Simulation summary

Cr3B4 [No. 71], biaxial ε_∥ = +3%, (100) plane by PBEsol => a 2.832 Å, b lattice parameter 3.011 Å, cell parameter along the c axis 13.33 Å, density 5.822 g/cc, average distance from each atom to its closest neighbor 1.949 Å, minimum first-shell coordination distance d_min of B 1.767 Å; vs observed: Cr3B4 (Immm): a = 2.949, b = 2.992 Å (powder, X-ray diffraction, on the paper's own axes); unstrained Cr3B4 (orthorhombic, D7b type, Immm): density = 5.8 g/cm³ (calculated from lattice constants)
ZnCdSeS [No. 25], biaxial ε_∥ = -1%, (001) plane by PBE => a 4.034 Å, b lattice parameter 4.082 Å, cell parameter along the c axis 5.957 Å, density 4.888 g/cc, average distance from each atom to its closest neighbor 2.456 Å, minimum first-shell coordination distance d_min of Zn 2.390 Å
SnSi2CGe2 [No. 156], under an applied pressure of 8 GPa by rev-vdW-DF2 => a 3.079 Å, cell parameter along the c axis 12.13 Å, density 5.535 g/cc, average distance from each atom to its closest neighbor 2.213 Å, minimum first-shell coordination distance d_min of Si 1.836 Å, first-shell Si bond distance (max.) 2.444 Å
AlIn2P3 [No. 119] by PBEsol => a 4.057 Å, cell parameter along the c axis 17.21 Å, density 4.099 g/cc, average distance from each atom to its closest neighbor 2.461 Å